DFT results

Bi3 Sr4 in I4̄3d, no. 220 by r²SCAN -> unscreened plasma energy ħω_pl 1.8 eV, ⟨v_F²⟩^(1/2) 0.23 ×10⁶ m/s, total density of states at EF (spin up + spin down) 0.86 per eV per atom, electron–phonon coupling constant λ 0.46, transport electron-phonon coupling constant 0.46, energy below which phonons contribute 50% of the transport coupling constant λtr 6.7 meV
Au2 S2 Sr1 in I4₁/amd, no. 141 by HSE06 -> ε∞ 6.03, index of refraction 2.46, Δn 0.018, below-bandgap Fresnel reflectance 0.177, electronic polarizability 17.7 Å³ per formula unit
KLi4NbO5 in P-1 by r²SCAN -> E_above_hull 0.0 meV per atom, E_coh per atom 4.95 eV per atom, mass density 3.34 g/cm3
Lu4 O12 Zr3 in P1, no. 1 by r²SCAN -> mean LO phonon frequency ωLO 70 meV
Ca3CoMnO6 in C2/c by HSE06 -> ε∞ 4.30, index of refraction 2.07, Δn 0.147, below-bandgap Fresnel reflectance 0.122, electronic polarizability 15.9 Å³ per formula unit
EuSnSbO6 in P312, at 300 K by r²SCAN -> phonon thermal conductivity in the a direction inside one 100 nm grain 6.5 W/m-K, lattice thermal conductivity along the b axis within a single 100 nm grain 6.5 W/m-K, lattice thermal conductivity κL of an individual 100 nm crystallite along the c axis 5.2 W/m-K
tetragonal CsSrCl₃, holes by HSE06 with spin–orbit coupling -> thermopower at 900 K for a doping level of 1e+18 cm⁻³ 869 μV/K, thermopower at 900 K for a doping level of 1e+19 cm⁻³ 670 μV/K, thermopower at 900 K for a doping level of 1e+20 cm⁻³ 472 μV/K, thermopower at 900 K for a doping level of 1e+21 cm⁻³ 277 μV/K
layered perovskite Sr2RuO4 in I4/mmm by r²SCAN -> rate of change of the top mode's frequency with pressure 11.0 cm-1/GPa, Grüneisen constant of the highest-frequency vibration 2.54, lowest mode Grüneisen parameter γi, excluding modes below 50 cm-1 0.67, bulk modulus 145 GPa
Ca2 Ga1 Ge1 P1 in P2₁/m, no. 11 by HSE06 -> ε∞ 12.8, index of refraction 3.58, Δn 0.975, below-bandgap Fresnel reflectance 0.317, electronic polarizability 23.4 Å³ per formula unit
La3ZnAlS7 in P63, at 600 K by r²SCAN -> cubic-to-harmonic force ratio in percent at classical thermal displacements 25, 100 × τ_4ph⁻¹/τ_total⁻¹ for heat-carrying modes 14, coherence contribution to lattice thermal conductivity in percent 26
O3 Sn1 Tl2 in Pnma, no. 62 by r²SCAN -> u_rms(O) along a at 298 K 0.101 angstrom, O rms displacement from equilibrium along b, ⟨u_b²⟩^(1/2), at 298 K 0.087 angstrom, root mean square atomic displacement (O, ∥ c, 298 K) 0.103 angstrom
Al1 S3 Te1 in P2₁/c, no. 14, 300 K by r2SCAN+rVV10 -> median velocity of phonons carrying heat along the worst-conducting direction 1.1 km s⁻¹, median τph (heat carriers, lowest-κ direction) 7.6 ps
ordered In₀.₅Ga₁.₅O₃ in Cm, no. 8 by r²SCAN -> index of refraction (polarization at polar angle 42° from z, azimuth 180° from x) 1.939, n (E ∥ b) 1.978, index of refraction (polarization at polar angle 48° from z, azimuth 0° from x) 1.994
scheelite-type ScVO4 in I41/a, electrons by r2SCAN with spin–orbit coupling -> maximum PF/τ at 300 K 23 ×10¹⁰ W/(m K² s), maximum PF/τ at 600 K 35 ×10¹⁰ W/(m K² s), maximum PF/τ at 900 K 36 ×10¹⁰ W/(m K² s)
SrAgP in P63/mmc, electrons by r2SCAN with spin–orbit coupling (remark: The undoped crystal's own electrons and holes change the coefficient by 10 μV/K or more up to 10¹⁸ per cm³ at 600 K and up to 10¹⁹ at 900 K, and the second set's often at heavier doping and lower temperature too. Those values, of which some even have their sign reversed, hang on the gap, and on giving electrons and holes the same relaxation time. r2SCAN usually makes a gap too narrow. HSE06 gives these bands a gap of 0.89 eV) -> thermopower at 900 K for a doping level of 1e+18 cm⁻³ 118 μV/K, thermopower at 900 K for a doping level of 1e+19 cm⁻³ -341 μV/K, thermopower at 900 K for a doping level of 1e+20 cm⁻³ -391 μV/K, thermopower at 900 K for a doping level of 1e+21 cm⁻³ -205 μV/K
La3 N11 Si6 in P4bm, no. 100, electron transport by r2SCAN with spin–orbit coupling -> thermopower at 600 K for a doping level of 1e+18 cm⁻³ -763 μV/K, thermopower at 600 K for a doping level of 1e+19 cm⁻³ -565 μV/K, thermopower at 600 K for a doping level of 1e+20 cm⁻³ -367 μV/K, thermopower at 600 K for a doping level of 1e+21 cm⁻³ -168 μV/K
Ag1 Ga1 Ge1 Se4 in I4̄, no. 82, 300 K by r2SCAN+rVV10 -> phonon frequency below which 50% of the heat is carried for a grain size of 100 nm 35 1/cm, phonon frequency below which 90% of the heat is carried for a grain size of 100 nm 78 1/cm
Ti3SeCl7 in P3 by r2SCAN+U+rVV10 -> vibrational contribution to the free energy at 50 K 35 meV per atom, vibrational contribution to the free energy at 100 K 32 meV per atom, vibrational contribution to the free energy at 200 K 15 meV per atom, vibrational contribution to the free energy at 298 K -12 meV per atom, vibrational contribution to the free energy at 600 K -138 meV per atom, vibrational contribution to the free energy at 1000 K -365 meV per atom
B2 Ge1 Mn1 O6 in R3̄, no. 148 by r2SCAN+U -> B–O nearest-neighbor distance 1.38 angstrom, Ge–O nearest-neighbor distance 1.89 angstrom, Mn–O nearest-neighbor distance 2.22 angstrom
C2H10As2N2O4 in C2/c by r2SCAN+rVV10 (remark: without LO-TO splitting) -> maximum zone-center phonon frequency (no LO-TO splitting) 3110 1/cm
F1 La1 O3 Si1 in P6̄2c, no. 190 by r²SCAN -> largest squared electromechanical coupling factor for thickness-shear vibration 8.9 %, highest transverse thin-film piezoelectric coefficient e31,f 1.00 C m⁻², energy-harvesting figure of merit FOM_max 9.1 GPa
H6 K2 O6 Sn1 in R3̄, no. 148 by r²SCAN -> Fröhlich coupling constant α for electrons 2.74, binding energy of the electron polaron 135 meV, electron polaron mass 0.76 m_0, hole Fröhlich parameter αh 10.5, mean LO phonon frequency ωLO 47 meV
O6 Sn5 in P2₁/c, no. 14 by r2SCAN with spin–orbit coupling -> Seebeck coefficient at zero doping and 900 K with 1/τ(E) ∝ DOS(E) -653 μV/K
delta′-Ti2N in I41/amd by r²SCAN -> V/N 13 Å^3/atom [observed: volume 12.58 Å³/atom (diffraction)]